Simulation summary

We ran r2SCAN+U on NiSb₂O₄ [No. 135] and found that its atomic volume is 15.1 Å³/atom. Experiment gives it a volume of 14.79 Å³/atom (diffraction).
We ran r2SCAN+rVV10 on a random alloy of Cd0.875Rh0.125Se [P63mc] and found that its atomic volume is 27.3 Å³/atom.
When CuSb₆O₈(SO₄)₂ [No. 2] is calculated with r2SCAN+rVV10, the atomic volume is 14.5 Å³/atom. In the lab, CuSb6O8(SO4)2 (P-1) shows a volume of 14.58 Å³/atom (293 K, diffraction).
When a disordered solid solution of Gd₂Sn₀.₅Ru₁.₅O₇ [No. 227] is calculated with DFT-r2SCAN, the atomic volume is 12.4 Å³/atom.
We ran r2SCAN+rVV10 on a disordered solid solution of InPSb (Sb content 37.8%) [No. 216] and found that its atomic volume is 28.6 Å³/atom.
When a disordered solid solution of Lu₂Ru₀.₂₅Ti₁.₇₅O₇ [No. 227] is calculated with DFT-r2SCAN (remark: The cell didn't keep the structure that is given, since the atoms of one kind of site moved 0.18 Å together, so its values are those of a distorted form), the atomic volume is 11.4 Å³/atom.
When a random alloy of Pt0.5Pd0.5Ge [Pnma] is calculated with DFT-r2SCAN, the atomic volume is 16.3 Å³/atom.
We ran DFT-r2SCAN on a random alloy of Al1.958Dy0.042O3 [R-3c] and found that its atomic volume is 8.6 Å³/atom.
When a disordered solid solution of CdSi(As₀.₈₉₃P₀.₁₀₇)₂ [No. 122] is calculated with DFT-r2SCAN, the atomic volume is 23.6 Å³/atom.
When a disordered solid solution of InGdO₃ [No. 206] is calculated with DFT-r2SCAN, the atomic volume is 14.4 Å³/atom.
We ran DFT-r2SCAN on Hf2AlC MAX phase [P63/mmc] and found that its atomic volume is 16.5 Å³/atom.
We ran DFT-r2SCAN on a disordered solid solution of ZrHf (Hf content 75%) [No. 194] and found that its atomic volume is 22.6 Å³/atom.